{"formula": "monoclinic Rb2LiVCl6", "sg": "C2/m, No. 12", "case": "(100) surface, terminated by Rb over Cl", "xc": "r2SCAN+U", "Δz of surface Rb (positive away from the slab center) [Å]": -0.38}
{"formula": "triclinic BaY2Si2O7F2", "sg": "P-1, No. 2", "xc": "DFT-r2SCAN", "cell volume per atom [A^3/atom]": 13.4, "observed": "volume = 13.37 Å³/atom (293 K, diffraction)"}
{"formula": "AgGa0.875In0.125Se2", "sg": "I-42d, No. 122", "case": "random alloy", "xc": "r2SCAN+rVV10", "average In–Se nearest-neighbor distance [Å]": 2.58, "average Ga–Se nearest-neighbor distance [Å]": 2.41}
{"formula": "wurtzite MgTe", "case": "nitrogen substitutional on tellurium, in the growth limit that most favours this defect", "xc": "r2SCAN+rVV10 with HSE06 band edges", "E_f(q = +3, EF = E_VBM) [eV]": 2.39, "E_f(q = +2, EF = E_VBM) [eV]": 2.57, "E_f(q = +1, EF = E_VBM) [eV]": 2.94, "E_f(q = 0, EF = E_VBM) [eV]": 2.44, "E_f(q = -1, EF = E_VBM) [eV]": 3.07}
{"formula": "hexagonal Hf5CuPb3", "sg": "P63/mcm, No. 193", "case": "neutral hafnium vacancy defect, 4d (1/3, 2/3, z) with z = 0, Hf-rich chemical potentials", "xc": "DFT-r2SCAN", "defect formation enthalpy ΔHf [eV]": 1.13}
{"formula": "transjordanite (Ni2P)", "xc": "DFT-r2SCAN", "ΔEf [eV/atom]": -0.49, "observed": "formation enthalpy = -0.636 eV/atom (298 K)"}
{"formula": "orthorhombic La2MgZnTe5", "sg": "Cmc21, No. 36", "case": "nitrogen substitutional on tellurium, on the 4a site, fractional coordinates 0, 0.29, 0.02", "xc": "DFT-HSE06", "remark": "further charges may be stable", "ε(+/-) − Ev [eV]": 0.08, "Ec − ε(+/-) [eV]": 1.29}
{"formula": "D024 ZrPd3", "sg": "P63/mmc", "case": "dilute Y solute", "xc": "DFT-r2SCAN", "remark": "it replaces Zr; with a chemical potential of -2.91 eV for the replaced atom", "impurity solution energy relative to its pure element [eV]": -3.44}
{"formula": "Zr0.1Ti0.9S3", "sg": "P21/m, No. 11", "case": "random alloy", "xc": "DFT-HSE06", "conduction band edge near k = (0.22, 0, −0.02) relative to the VBM [eV]": 1.42, "energy gap to the conduction band edge at the zone-boundary point k = (0.5, 0, −0.5) [eV]": 1.48, "energy gap to the conduction band edge at the zone-boundary point k = (0.5, 0, 0) [eV]": 1.57}
{"formula": "Fe4Al3Ge", "sg": "P4/mmm", "case": "(110) surface, ending in Fe4Al3Ge over Fe4Al3Ge", "xc": "DFT-r2SCAN", "on-site magnetic moment μ of the outermost Fe atoms [μ_B]": 2.60}
{"formula": "NiAs-type FeSb", "case": "(10-10) surface, terminated by Sb over 2 Fe", "xc": "DFT-r2SCAN", "vacuum work function [eV]": 4.73}
{"formula": "rhombohedral Cr2Se3", "sg": "R-3", "case": "(10-10) surface, ending in Cr2Se3 over Cr2Se3", "xc": "DFT-r2SCAN", "mean tensile surface stress (τ11 + τ22)/2 [N/m]": 0.1}
{"formula": "orthorhombic LiPrGe2", "sg": "Pnma, No. 62", "case": "(001) surface, terminated by Ge over Pr", "xc": "DFT-r2SCAN", "surface energy per unit area [J/m^2]": 1.05}
{"formula": "rhombohedral Mg3WO6", "sg": "R-3, No. 148", "case": "(11-20) surface, terminated by a half-occupied layer of Mg over O, from the bulk band edges", "xc": "DFT-r2SCAN", "electron affinity χ [eV]": 1.96}
{"formula": "Ga2VO4", "sg": "Imma", "case": "(101) surface, ending in half a plane of V over Ga", "xc": "DFT-r2SCAN", "vacuum work function [eV]": 4.14}
{"formula": "monoclinic ordered Hf0.5Zr0.5O2", "sg": "Pc, No. 7", "case": "magnesium substitutional on hafnium neighboring an aluminum substitutional on zirconium, alloy in an ordered configuration", "xc": "DFT-r2SCAN", "remark": "the host may rearrange around Al_Zr–Mg_Hf(-1); Al_Zr–Mg_Hf can rearrange into a lower defect", "binding energy of the complex for Al_{Zr}⁰ + Mg_{Hf}⁻ -> (Al_{Zr}-Mg_{Hf})⁻ (positive if bound) [eV]": 0.57}